When a neutral Bi vacancy in La4ScAu2Bi (space group I4/mcm) (Bi-rich) is calculated with r²SCAN+rVV10, the E_f is 3.76 eV. When trigonal Y2ZrN3 (space group P-3m1) is calculated with DFT (r2SCAN), the D_calc is 6.33 g cm⁻³, the cohesive energy is 6.68 eV per atom and the density of states at the Fermi level is 0.177 per eV per atom. We ran DFT (r2SCAN) on tetragonal ordered Sc0.25Al0.75N (space group I-42m) and found that its magnetic moment is 0.00 μ_B/atom. When the (0001) facet of hexagonal Sc3Ti2Ge3 (space group P63/mcm) is calculated with DFT-PBEsol, the surface energy γ is 1.70 J/m². We ran DFT (r2SCAN) on the (001) facet of orthorhombic Ca3CrN3 (space group Cmcm) and found that its surface energy γ is 0.86 J/m². When KBiTe2 (space group R-3m) (elements: metals) is calculated with r²SCAN+rVV10, the minimum swap energy ΔE_swap over pairs of unlike atoms is 1.32 eV. We ran HSEsol on triclinic NdTiSbO6 (space group P-1) and found that its mean atomic volume is 12.9 Å^3/atom. We ran r²SCAN+rVV10 on the (2-10) facet of triclinic Li2H4TeO6 (space group P1) and found that its surface energy γ is 0.65 J/m². When CuBeTe2 (space group P-4m2) is calculated with optB86b-vdW, the D_calc is 5.76 g cm⁻³, the signed distance to the hull of all other phases (positive above) is 49 meV per atom and the density of states at the Fermi level is 0.47 per eV per atom. When hexagonal CdGa3As3Te (space group P63mc) is calculated with DFT (r2SCAN), the modulus of rigidity (G) is 31 GPa and the modulus of elasticity is 78 GPa. When Co2FeAl (space group P4/mmm) is calculated with DFT (r2SCAN), the bulk modulus B0 is 199 GPa. We ran DFT (r2SCAN) on H in an interstitial position in hexagonal PdIn (space group P6/mmm) and found that its Eb of one added H atom is -0.60 eV, its volume change on inserting one H atom is 3.9 Å3 and its change in the cell's net magnetic moment due to a single hydrogen interstitial is 0.00 μB. We ran DFT (r2SCAN) on tetragonal LaMgAlSiN4 (space group I-4) and found that its mean atomic volume is 12.2 Å^3/atom. We ran r²SCAN+rVV10 on Ca5Bi2Se2 (space group C2/m) and found that its D_calc is 4.26 g cm⁻³, its signed distance to the hull of all other phases (positive above) is 206 meV per atom and its cohesive energy is 3.82 eV per atom. When CdIn4As4S (space group R3m) is calculated with r²SCAN+rVV10, the D_calc is 5.44 g cm⁻³, the signed distance to the hull of all other phases (positive above) is 13 meV per atom and the cohesive energy is 3.16 eV per atom. We ran r²SCAN+rVV10 on rhombohedral GaAl(BO3)2 (space group R-3) and found that its magnetic moment is 0.00 μ_B/atom. When monoclinic Sc5Rh2 (space group C2/c) is calculated with DFT (r2SCAN), the mean atomic volume is 21.1 Å^3/atom. We ran DFT (r2SCAN) on tetragonal CrTi2N3 (space group P4/nmm) and found that its mean atomic volume is 9.3 Å^3/atom. When the (001) facet of orthorhombic Ba6PtBi2 (space group Immm) is calculated with r²SCAN+rVV10, the surface energy γ is 0.41 J/m². We ran DFT (r2SCAN) on BeThN2 (space group Pnma) and found that its calculated minimum direct energy gap is 1.30 eV. We ran DFT (r2SCAN) on orthorhombic CaLaGaO4 (space group Pnma) and found that its mean atomic volume is 15.5 Å^3/atom. In experiments on CaLaGaO4 (Pna21), the volume is 15.49 Å³/atom (diffraction). When Ta2VB4 (space group Immm) is calculated with DFT (r2SCAN), the D_calc is 11.03 g cm⁻³, the signed distance to the hull of all other phases (positive above) is 47 meV per atom, the cohesive energy is 7.24 eV per atom and the density of states at the Fermi level is 0.36 per eV per atom. We ran DFT (r2SCAN) on the (100) facet of monoclinic Cs15NaPd8I16Cl32 (space group C2) and found that its surface energy γ is 0.21 J/m². When the (001) facet of orthorhombic Zr3As2 (space group Pnma) is calculated with DFT (r2SCAN), the surface energy γ is 1.57 J/m². We ran the study of adsorption in BEEF-vdW (on RPBE's structures) on the (10-17) facet of rhombohedral ScTa2C3 (space group R3m) and found that its BEEF-vdW error estimate for E_ads(H) is 0.10 eV. We ran r²SCAN+rVV10 on tetragonal CsPt3CdIn4 (space group P-4m2) and found that its modulus of rigidity (G) is 20 GPa and its modulus of elasticity is 52 GPa. When a neutral N monovacancy in triclinic YbHf6O10N2 (space group P1) (N-rich growth conditions) is calculated with DFT (r2SCAN), the E_f is 4.11 eV. When trigonal Zn2SI2 (space group P-3m1) is calculated with r²SCAN+rVV10, the D_calc is 4.79 g cm⁻³, the cohesive energy is 2.41 eV per atom and the density of states at the Fermi level is 0.288 per eV per atom. When monoclinic SiS2 (space group P21/c) is calculated with DD-r²SCANH, the minimum direct energy gap less the fundamental gap with the dielectric-dependent hybrid DD-r²SCANH is 0.22 eV. We ran r²SCAN+U+rVV10 on trigonal Li2Ni4O5 (space group P-3m1) and found that its average surface energy of the equilibrium crystal shape is 0.97 J/m², its area fraction of the dominant facet family in the Wulff shape is 57 %, its flatness of the crystal's equilibrium form is 2.18, its elongation of the equilibrium crystal shape is 1, its sphericity of the equilibrium crystal shape is 0.76 and its energy of formation for a particle 5 nanometres in size is -1.354 eV per atom. We ran r²SCAN+rVV10 on the (0001) facet of CoSn-type PtTl and found that its surface energy γ is 0.84 J/m². When rhombohedral BaSi(BO3)2 (space group R-3) is calculated with hybrid DFT (HSE06), the calculated minimum direct energy gap is 6.75 eV.